DFT results

Formula, Symmetry, System, observed, Theory, V/N [Å³ per atom]
dhcp Al, P63/mmc, -, Al (Fm-3m): volume 16.60 Å³/atom (diffraction), EAM (force field), 16.7
Cd2HgZnS4, P3m1, +1.6% biaxial strain in the (0001) plane, -, DFT (r2SCAN), 24.5
TaMoCo₃Ni₃, No. 6, -2.25% equibiaxial strain in (001), -, EAM (force field), 12.1
BaSr₂Hf₃O₉, No. 123, -, -, SevenNet-0 (machine-learned potential), 14.4
K₃LaI₆, No. 225, -, -, vdW-DF-cx, 51.9
CsCl-type ZnAg, -, -, volume 15.72 Å³/atom (diffraction), DFT-PBEsol, 15.2
face-centered cubic Au, -, -, "volume 16.88 Å³/atom (293 K, diffraction)", RPBE, 18.8
In₂O, No. 224, -, -, DFT-PBEsol, 21.2
Fe3Co2NiB2, P21, -, -, DFT-PBE, 9.6
Pd₅CuSn₂, No. 25, -, -, DFT-PBEsol, 15.4
CoNiSb6, C2/m, +2% biaxial strain in the (001) plane, -, DFT-PBEsol, 24.3
CdZnTe₂, No. 156, +1.6% equibiaxial strain in (0001), -, DFT-PBEsol, 31.4